Simulation summary

| Formula | Symmetry | Case | Theory | Remark | Result | measured |
|---|---|---|---|---|---|---|
| Hf4PtSi3 (hafnium platinum silicide) | Pm | in the Ti4PtSi3 lattice | PBE | - | average distance from each atom to its closest neighbor 2.502 Å; average Hf-site bond length (7 nearest neighbors) 2.680 Å | - |
| WReS4 (tungsten rhenium sulfide) | P-6m2 | - | LDA | - | density of states within about 0.2 eV of the Fermi energy 0.540 states/eV per atom | - |
| MgY4P4O | P-43m | - | PBEsol | - | calculated energy band gap 0.00 eV | - |
| Ga3Al2AsSb4 | Imm2 | +6.75% shear, axes [100] and [001] | PBEsol | - | average distance from each atom to its closest neighbor 2.582 Å; shortest bond length from Sb to its first coordination sphere 2.602 Å; first-shell Sb bond distance (max.) 2.689 Å | - |
| V5Ga2As | Pbam | - | PBE | - | highest spin magnetic moment among all atomic sites 0.000 μB | - |
| TaSe2 (tantalum selenide) | - | two-dimensional (2D) nanosheet | PET-OMat-S (machine-learned potential) | - | minimum optical phonon frequency ω_min at the Γ point (imaginary modes negative) 135.8 cm^-1 | - |
| B2 IrAl | Pm-3m | - | LDA | - | cell volume per atom 13.2 Å3/atom | - |
| In2GeSiO7 | Cm | - | RPBE | doubtful: it includes the strain energy of another functional's geometry | heat of formation -1.70 eV/atom | - |
| KYS2 (potassium yttrium sulfide) | R-3m | uniaxial strain ε = -1.5% along [1-100] | PBE | - | calculated energy band gap 2.28 eV | KYS2 (R-3m): band gap = 4.01 eV (doped, band edge in photoluminescence excitation) |
| intermetallic PtIn2 | Fm-3m | (001) plane strained biaxially by -1% | PBE | - | density of states within about 0.2 eV of the Fermi energy 0.395 states/eV per atom; mean magnitude of the group velocity on the Fermi surface 11.06 10⁵ m/s; energy relative to the unstrained structure 1.517 meV atom⁻¹; average in-plane normal stress (+ tensile, − compressive) -1.103 GPa | - |
| FeTaS4 (iron tantalum sulfide) | Cmmm | - | PBE | - | cell volume per atom 18.2 Å3/atom | - |
| wurtzite AlAs | - | - | PBEsol | - | minimum optical phonon frequency ω_min at the Γ point (imaginary modes negative) 67.05 cm^-1; average high-frequency dielectric constant 9.504 | AlAs (F-43m): electronic permittivity = 8.5 |
| InGaN2 (indium gallium nitride) | P4/mmm | P = 10 GPa | PBEsol+D3(BJ) | - | calculated energy band gap 0.00 eV | In0.5Ga0.5N (alloy, wurtzite, P63mc): band gap = 1.75 eV (film, 295 K, optical absorption) |
| GeSc2Se2Te2 | I-4m2 | (001) plane strained biaxially by -1.6% | r2SCAN | - | cell volume per atom 25.9 Å3/atom | - |
| Mg3Cd2ZnSe6 (magnesium cadmium zinc selenide) | P1 | P1 atomic arrangement with 60% mixed pairs | SevenNet-0+D3(BJ) (machine-learned potential) | - | bulk modulus K 50 GPa | - |
| WSe3 (tungsten selenide) | Pm-3m | - | WC | - | heat of formation 0.24 eV/atom | - |
| KNaH2S2 | Pm | -0.5% biaxial strain in the (001) plane | PBE | - | energy relative to the unstrained structure 0.057 meV atom⁻¹; average in-plane normal stress (+ tensile, − compressive) -0.085 GPa | - |
| MoSe2 (molybdenum selenide) | - | two-dimensional (2D) nanosheet, uniaxially strained by +0.5% along a shortest lattice vector | HSE03 | - | calculated minimum direct energy gap 1.721 eV | - |
| Pb3HfZr2Se9 (lead hafnium zirconium selenide) | P3m1 | P = 2 GPa | r2SCAN | - | unit-cell parameter a 7.327 Å; c-axis length 9.291 Å; ρ_calc 6.509 g cm⁻³; average distance from each atom to its closest neighbor 2.636 Å; shortest bond length from Se to its first coordination sphere 2.560 Å; first-shell Se bond distance (max.) 2.889 Å | - |
| Sr2Zr2O3Se3 | Pmmm | - | PBE | - | heat of formation -2.15 eV/atom | - |
| intermetallic YAu2 | I4/mmm | - | PBEsol | - | cell volume per atom 20.2 Å3/atom | - |
| otavite (CdCO3) | - | (0001) plane strained biaxially by +4.5% | PBEsol | - | me* 0.51 m₀ | - |
| 2H-CuScO2 | - | -3% biaxial (0001) strain at constant perpendicular cell length | PBE | - | energy relative to the unstrained structure 22.13 meV atom⁻¹; average in-plane normal stress (+ tensile, − compressive) -9.185 GPa | - |
| Sn2CSi | P-4m2 | - | TPSS | - | cell volume per atom 21.7 Å3/atom | - |
| wurtzite GaAs | P63mc | - | GFN1-xTB (tight binding) | - | C44 22.58 GPa; ν_VRH 0.274; empirically predicted hardness HV 4.365 GPa; longitudinal sound speed in the polycrystalline material 4.316 km s⁻¹; S-wave velocity of the polycrystalline material 2.407 km s⁻¹; Debye temperature derived from elastic moduli 276.4 K | GaAs (F-43m): Poisson's ratio = 0.24, Knoop hardness = 750 kgf/mm² (300 K), longitudinal speed of sound = 5.12 km/s, transverse speed of sound = 3.35 km/s (300 K); GaAs (zincblende, F-43m): Debye temperature = 344 K (300 K) |
| Sc5Al3N8 | P3m1 | - | PET-MAD-S 1.6 (machine-learned potential) | - | Debye temperature derived from elastic moduli 685.1 K | - |
| TiN (titanium nitride) | - | - | LDA | - | C44 178.9 GPa | C44 = 170 GPa (cubic) |
| intermetallic TiAl | Pnma | - | WC+SOC | - | density of states within about 0.4 eV of the Fermi energy 0.711 states/eV per atom | - |
| BaSr2Ti3O9 (barium strontium titanium oxide) | Cmmm | (001) plane strained biaxially by +1% | PBEsol | - | unit-cell parameter a 5.614 Å; b 16.82 Å; c-axis length 3.902 Å; ρ_calc 5.411 g cm⁻³; average distance from each atom to its closest neighbor 2.127 Å; shortest bond length from Ba to its first coordination sphere 2.807 Å | - |
| SnZn5S3Se3 | P3m1 | - | PBE | - | directionally averaged hole effective mass (harmonic mean) 0.486 m₀ | - |
| Cu2SeTe | P-6m2 | - | PBEsol | - | minimum optical phonon frequency ω_min at the Γ point (imaginary modes negative) 87.60 cm^-1 | - |
| SnGeO2 | Cmc21 | - | HSE06@PBE | - | calculated energy band gap 2.30 eV | - |